First-principles data

When MoZrN2 (space group P4/mmm) is calculated with vdW-DF-C09, the theoretical E_g is 0.00 eV.
When elpasolite Cs2KInF6 (space group Fm-3m) is calculated with GGA-PBE, the theoretical E_g is 5.49 eV.
We ran HSE06@PBE on AgLiCl2 (space group R-3m) and found that its theoretical E_g is 4.28 eV.
We ran GGA-PBE on GeSi9 (space group R3m) (-2% uniaxial strain along [1-100]) and found that its theoretical E_g is 0.28 eV.
When rutile FeF2 (under uniaxial strain of +1% in the [001] direction) is calculated with revPBE (remark: doubtful), the theoretical E_g is 0.36 eV.
When AuAgF4 (space group I4/mcm) ((001)-plane biaxial strain: -1%) is calculated with PBEsol+D3(BJ), the theoretical E_g is 0.83 eV.
We ran HSEsol on GeYSb3Te7 (space group P3m1) and found that its theoretical E_g is 0.60 eV.
When CdSe (space group F-43m) (on the lattice of CdS) is calculated with GGA-PBEsol, the theoretical E_g is 0.73 eV. When unstrained CdSe (sphalerite, F-43m) is measured, the band gap is 1.7 eV (300 K, direct).
We ran PW91 on delafossite PdCoO2 (space group R-3m) (-1% uniaxial strain along [11-20]) and found that its theoretical E_g is 0.00 eV. In experiments on unstrained PdCoO2 (R-3m), the band gap is 0 eV (a metal, no gap).
We ran PBE+D3(BJ) on MgGeN2 (space group P3m1) ((0001)-plane biaxial strain: -0.75%) and found that its theoretical E_g is 0.28 eV. As measured, MgGeN2 (Pna21) has a band gap of 4.28 eV (film, optical transmittance).
We ran HSE06+D4 on NaCl-type RbCl and found that its theoretical E_g is 6.12 eV. In experiments on RbCl (Fm-3m), the band gap is 8.5 eV.
We ran HSE06@PBE on AlB3P4 (space group Imm2) and found that its theoretical E_g is 1.09 eV.
When ordered Ga0.75Al0.25P (space group Pmm2) is calculated with HSE06@PBE, the theoretical E_g is 2.30 eV.
When GaAuMn2 (space group P4/mmm) is calculated with r²SCAN, the theoretical E_g is 0.00 eV.
When Sn2Ge3Si7 (space group Cm) (+3% uniaxial strain along [001]) is calculated with LAK, the theoretical E_g is 0.00 eV.
We ran LDA on ZnAg3Mg2 (space group R-3m) (in the Mg2Cu3Zn lattice) and found that its theoretical E_g is 0.00 eV.